WTi3Si2Ge2 (space group Pm) was studied in DFT (PBEsol), where its density of states within about 0.2 eV of the Fermi energy equals 0.523 states/eV per atom.

Within DFT (PBE), TiTaNb₂Ru₄ (space group #38) is found to have a density of states within about 0.2 eV of the Fermi energy of 0.952 states/eV per atom.

Within DFT (PBEsol), TiN (space group F-43m) is found to have a density of states within about 0.2 eV of the Fermi energy of 0.433 states/eV per atom and a mean Fermi speed of 5.060 10⁵ m/s.

Pb₂Ge₂C (space group #8) (fixed Sn₂Ge₂C cell) was studied in DFT (PBE) (remark: doubtful), where its density of states within about 0.2 eV of the Fermi energy equals 0.315 states/eV per atom.

Within DFT-LDA, AgCu₂Sn (space group #25) is found to have a density of states within about 0.2 eV of the Fermi energy of 0.275 states/eV per atom.

Within GFN1-xTB (tight binding), GeSi₄C₄Sn (space group #156) is found to have a density of states within about 0.2 eV of the Fermi energy of 0.084 states/eV per atom.

Within rev-vdW-DF2, ZnSnCu₂O₄ (space group #107) is found to have a density of states within about 0.2 eV of the Fermi energy of 0.303 states/eV per atom.

Within PBE+D3(BJ), AuVO₂ (space group #166) (+2.25% [0001] uniaxial strain, lateral dimensions fixed) is found to have a density of states within about 0.2 eV of the Fermi energy of 0.397 states/eV per atom, a mean Fermi speed of 3.121 10⁵ m/s, a spin polarisation in the vicinity of the Fermi level of 76.07 %, a largest single-site spin moment (m_max) of 0.968 Bohr magnetons, a strain energy per atom of 0.599 meV atom⁻¹ and a longitudinal stress in uniaxial tension (+) or compression (−) of 0.963 GPa.

Within DFT (PBEsol), Ba2ZrRuO6 (space group P4/mmm) (remark: doubtful) is found to have a density of states within about 0.2 eV of the Fermi energy of 0.443 states/eV per atom, a spin polarisation in the vicinity of the Fermi level of 7.19 % and a largest single-site spin moment (m_max) of 0.476 Bohr magnetons.

Within DFT-LDA, AlInMnNi (space group #123) ((001) biaxial strain, ε = +1%) is found to have a density of states within about 0.2 eV of the Fermi energy of 0.522 states/eV per atom, a spin polarisation in the vicinity of the Fermi level of -12.08 %, a largest single-site spin moment (m_max) of 2.274 Bohr magnetons, a strain energy per atom of 1.583 meV atom⁻¹ and an average in-plane stress (σxx + σyy)/2 (tensile > 0) of 1.494 GPa.

Within DFT (PBE), NbAg (space group #129) ((001) biaxial strain, ε = -0.5%) is found to have a density of states within about 0.2 eV of the Fermi energy of 0.806 states/eV per atom and a mean Fermi speed of 4.006 10⁵ m/s.

PtNiCuAl₃ (space group #156) was studied in TPSS, where its density of states within about 0.2 eV of the Fermi energy equals 0.249 states/eV per atom.

ZrTaTi₂Si₄ (space group #65) ((001) biaxial strain, ε = -1.5%) was studied in optB88-vdW, where its density of states within about 0.2 eV of the Fermi energy equals 0.549 states/eV per atom.

Within r2SCAN meta-GGA, Zr₄Al₂SbP (space group #6) ((001) biaxial strain, ε∥ = +3%, ε⊥ = 0) is found to have a density of states within about 0.2 eV of the Fermi energy of 0.316 states/eV per atom.

Measurements on unstrained FeNi (alloy, Fm-3m) find an ordered moment of 2.6 μB (for Fe, neutron diffuse scattering). Within DFT-LDA, FeNi (space group #166) (fixed FePd cell) is found to have a density of states within about 0.2 eV of the Fermi energy of 1.371 states/eV per atom, a mean Fermi speed of 2.683 10⁵ m/s, a spin polarisation in the vicinity of the Fermi level of -73.91 % and a largest single-site spin moment (m_max) of 2.868 Bohr magnetons.

Ba₂BiTaO₆ (space group #123) was studied in r2SCAN meta-GGA, where its density of states within about 0.2 eV of the Fermi energy equals 0.085 states/eV per atom.

Within r2SCAN+rVV10, CoAgGaSb (space group #31) is found to have a density of states within about 0.2 eV of the Fermi energy of 0.579 states/eV per atom.

Within PBE+D3(BJ), Sn₂S₂SeTe (space group #156) ([112̄0]–[11̄00] shear strain: +3.38%) is found to have a density of states within about 0.2 eV of the Fermi energy of 0.236 states/eV per atom, a strain energy per atom of 1.840 meV atom⁻¹ and a shearing stress (τ) of 0.742 GPa.

AlCNi3 (space group Pm-3m) (-0.75% biaxial strain in the (001) plane) was studied in DFT (PBE), where its density of states within about 0.2 eV of the Fermi energy equals 0.421 states/eV per atom, its strain energy per atom equals 1.765 meV atom⁻¹ and its average in-plane stress (σxx + σyy)/2 (tensile > 0) equals -3.274 GPa.

TiZrN₂ (space group #187) ((101̄0) biaxial strain, ε = +2%) was studied in DFT (PBE), where its density of states within about 0.2 eV of the Fermi energy equals 0.321 states/eV per atom, its mean Fermi speed equals 4.792 10⁵ m/s, its strain energy per atom equals 14.87 meV atom⁻¹ and its average in-plane stress (σxx + σyy)/2 (tensile > 0) equals 10.19 GPa.

Within DFT (PBE), TaWCSi (space group #160) ((0001) biaxial strain, ε = +2%) is found to have a density of states within about 0.2 eV of the Fermi energy of 0.719 states/eV per atom, a mean Fermi speed of 4.052 10⁵ m/s, a strain energy per atom of 7.081 meV atom⁻¹ and an average in-plane stress (σxx + σyy)/2 (tensile > 0) of 4.003 GPa.

simple cubic Si (at a pressure of 10 GPa) was studied in DFT-LDA, where its density of states within about 0.2 eV of the Fermi energy equals 0.398 states/eV per atom and its mean Fermi speed equals 13.31 10⁵ m/s.

HfZr2N3 (space group I4/mmm) (-2% biaxial strain in the (100) plane) was studied in DFT (PBEsol), where its density of states within about 0.2 eV of the Fermi energy equals 0.296 states/eV per atom, its strain energy per atom equals 16.56 meV atom⁻¹ and its average in-plane stress (σxx + σyy)/2 (tensile > 0) equals -11.65 GPa.

Nb₂O₃Se (space group #156) ((0001) biaxial strain, ε = -1.5%) was studied in PBE+D2, where its density of states within about 0.2 eV of the Fermi energy equals 1.047 states/eV per atom.

Within PW91, ScVSi₂ (space group #51) is found to have a density of states within about 0.2 eV of the Fermi energy of 0.879 states/eV per atom.

GeTeSe4 (space group Cmmm) (at 1.5 GPa) was studied in DFT-LDA, where its density of states within about 0.2 eV of the Fermi energy equals 0.652 states/eV per atom.

InAuO (space group #67) ((100) biaxial strain, ε = -3%) was studied in DFT (PBEsol), where its density of states within about 0.2 eV of the Fermi energy equals 0.090 states/eV per atom, its strain energy per atom equals 8.351 meV atom⁻¹ and its average in-plane stress (σxx + σyy)/2 (tensile > 0) equals -2.041 GPa.

Within DFT-LDA, PtCd₂Zn (space group #123) (uniaxially strained by +1% along [001]) is found to have a density of states within about 0.2 eV of the Fermi energy of 0.337 states/eV per atom, a mean Fermi speed of 9.708 10⁵ m/s and a longitudinal stress in uniaxial tension (+) or compression (−) of 0.315 GPa.

WMoN₂ (space group #156) (uniaxially strained by +0.5% along [112̄0]) was studied in RPBE, where its density of states within about 0.2 eV of the Fermi energy equals 0.673 states/eV per atom.

PdPtSbAs (space group #156) was studied in DFT (PBE), where its density of states within about 0.2 eV of the Fermi energy equals 0.573 states/eV per atom and its mean Fermi speed equals 5.944 10⁵ m/s.

rhombohedral double perovskite Ba₂LaIrO₆ ((0001) biaxial strain, ε∥ = +2.4%, ε⊥ = 0) was studied in DFT (PBE), where its density of states within about 0.2 eV of the Fermi energy equals 0.374 states/eV per atom, its spin polarisation in the vicinity of the Fermi level equals -97.06 %, its largest single-site spin moment (m_max) equals 0.880 Bohr magnetons, its strain energy per atom equals 14.49 meV atom⁻¹ and its average in-plane stress (σxx + σyy)/2 (tensile > 0) equals 5.787 GPa.

Experimentally, MnGeN2 (Pna21) has an ordered moment of 3.5 μB (for Mn, 298 K). MnGeN2 (space group P3m1) was studied in DFT (PBEsol) (remark: not the ground state), where its density of states within about 0.2 eV of the Fermi energy equals 0.498 states/eV per atom, its mean Fermi speed equals 2.625 10⁵ m/s, its spin polarisation in the vicinity of the Fermi level equals -43.55 % and its largest single-site spin moment (m_max) equals 2.266 Bohr magnetons.